DFT results

formula; symmetry; system; theory; remark; result; expt.
BaPdO2; Cmcm; -; DFT-HSE06; -; mean atomic volume 17.2 A^3/atom; -
CsNbMoO₆; Ima2; -; an optimally tuned hybrid (PBE-based); -; "tuned SR EXX fraction 20.1 %; mean-square spread of the Wannier orbital chosen for optimal tuning 1.27 Å²"; -
LiMgF₃; R-3; -; PBE0; -; mean atomic volume 10.2 A^3/atom; -
Lu₂MgB₄O₁₀; P2₁/c; -; DFT-r2SCAN; -; E_form -3.11 eV per atom; -
Ca₂In; Pnma; -; DFT-PBE; -; E_form -0.38 eV per atom; -
MgB2O4; C2; -; DFT-r2SCAN; -; "mass density 2.71 g cm⁻³; cohesion energy 6.31 eV per atom"; -
GeSi₂O₆; I-42d; -; DFT-r2SCAN; -; mean atomic volume 15.1 A^3/atom; -
KYbO₂; P6₃/mmc; -; DFT (LDA); -; mean atomic volume 14.5 A^3/atom; -
K₂Sr₃O₄; P-3m1; -; DFT-r2SCAN; -; mean atomic volume 21.8 A^3/atom; -
BN; Fmm2; -; vdW-DF-cx; -; E_form -1.32 eV per atom; BN (phase not stated): formation enthalpy -1.3161 eV/atom (298 K)
Na₃Au₇Ga₅; C2; NSP calculation; DFT-r2SCAN; -; calculated band-gap energy 0.00 eV; -
Ti7Ni16Si6; Fm-3m; compare: mixture; DFT (LDA); -; "volume V calculated within the local density approximation (LDA) 11.52 A^3/atom; energy of formation ΔEf (DFT-LDA) -0.717 eV per atom"; -
La₂Co₃Ge₅; Ibam; NSP calculation; DFT-PBE; -; compression modulus 107 GPa; -
Pt₆TlGe; I-42m; -; DFT-r2SCAN; -; mean atomic volume 16.1 A^3/atom; -
LiBeN; P2₁/c; -; DFT-r2SCAN; -; net spin moment 0.00 μB/atom; -
Cr₂NbWO₈; C2; -; DFT-r2SCAN; -; "highest magnetic moment on any atom 2.43 Bohr magnetons; μ0M 0.64 T; lowest energy among non-FM spin configurations, referenced to FM 7 meV per magnetic atom"; -
LiCa₂Zn; Fm-3m; -; DFT (LDA); -; E_form -0.11 eV per atom; -
CuSiNS; Pca2₁; -; DFT-r2SCAN; -; net spin moment 0.00 μB/atom; -
Cu₄FeS₅; P2; -; DFT-PBE; -; "highest magnetic moment on any atom 2.56 Bohr magnetons; μ0M 0.00 T; magnitude of the spin polarization at the Fermi level 0.0 %; lowest energy among non-FM spin configurations, referenced to FM -38 meV per magnetic atom"; -
RaWO4; I41/a; -; DFT-HSE06; -; calculated smallest direct gap 6.43 eV; -
NaTaF₆; Fm-3m; -; r²SCAN0; -; E_form -3.56 eV per atom; -
ZrHg; P4/mmm; -; DFT-r2SCAN; -; E_form -0.24 eV per atom; -
MgCd3Te4; R3m; -; r²SCAN+D3; -; mean atomic volume 34.3 A^3/atom; -
Hf₇O₈N₄; P-1; -; DFT-PBE; -; "mass density 10.15 g cm⁻³; E_compound − E_competing phases 42 meV/atom; cohesion energy 7.54 eV per atom"; -
(S3Br3)(AsF6); P1; -; r²SCAN+D4; -; mean atomic volume 20.8 A^3/atom; -
PbO; Pbcm; -; DFT-PBE; -; mean atomic volume 22.4 A^3/atom; volume 19.08 Å³/atom (diffraction)
MoSI; F-43m; -; DFT-HSE06; -; calculated band-gap energy 1.71 eV; -
LiNiScV2O8; Cm; element: Li; r²SCAN+U; -; energy relative to competing phases after complete removal of lithium 78 meV/atom; -
CuMoCl₄; P-1; -; r²SCAN+rVV10; -; "mass density 3.98 g cm⁻³; cohesion energy 3.59 eV per atom"; -
RbNiO₂; Cmcm; -; r²SCAN+rVV10; the magnetic order is undecided; "highest magnetic moment on any atom 0.64 Bohr magnetons; μ0M 0.00 T"; -
Na₆Ga₅As₅O₃; R3m; -; DFT-r2SCAN; -; "mass density 4.19 g cm⁻³; E_compound − E_competing phases 21 meV/atom; cohesion energy 3.28 eV per atom"; -
Fe3O4F; C2; -; r²SCAN+U; -; E_form -1.79 eV per atom; -